r²SCAN gives La₄AsTe₃ (space group Cmmm) a cell volume per atom of 33.2 Å3/atom.

HSE06+D3 gives YClAt₂ (space group R3m) a cell volume per atom of 36.7 Å3/atom.

rigid-ion Morse (force field) gives LiMgFeO3 (space group Imm2) (-1.5% uniaxial strain along [001]) a cell volume per atom of 8.7 Å3/atom.

r²SCAN gives Na₂CdBr₄ (space group Cmmm) (uniaxial strain ∥ [001]: -0.75%) a cell volume per atom of 29.0 Å3/atom.

PBEsol predicts that Zr₃AlO (space group Cmcm) (ε_biax = +1% in the (001) plane) has a cell volume per atom of 17.0 Å3/atom.

rVV10 predicts that C₄H₂₀Cl₆Ir₂O₆ (space group P-1) (uniaxial strain ∥ [100]: -3%) has a cell volume per atom of 10.9 Å3/atom.

HSE06 gives Be₂Hf (space group P6/mmm) (uniaxial strain ∥ [11-20]: +0.75%) a cell volume per atom of 13.1 Å3/atom.

SevenNet-0 (machine-learned potential) predicts that D019 MoCo₃ (space group P6₃/mmc) (uniaxial strain ∥ [1-100]: -2%) has a cell volume per atom of 11.5 Å3/atom. When unstrained MoCo3 (P63/mmc) is measured, the volume is 11.69 Å³/atom (diffraction).